Computed values

formula & symmetry & system & functional & electron affinity [eV] & experiment \\
\hline
orthorhombic GeS & Pnma & atomically thin sheet, 3-layer-thick film & LDA & 3.7 & GeS (Pnma): electron affinity = 4.11 eV (photoemission ionisation energy minus band gap) \\
InGaSSe & P$\bar{3}$m1 & atomically thin sheet, 2-layer-thick film & r2SCAN+rVV10 & 4.5 & - \\
HfSSe & P3m1 & atomically thin sheet, 2-layer-thick film & LDA & 5.4 & - \\
AlN(110) surface & Fm$\bar{3}$m & 11.5-Å-thick slab & PBE0@PBE & 2.8 & AlN (phase not stated): electron affinity = 1.9 eV (clean surface, approximate) \\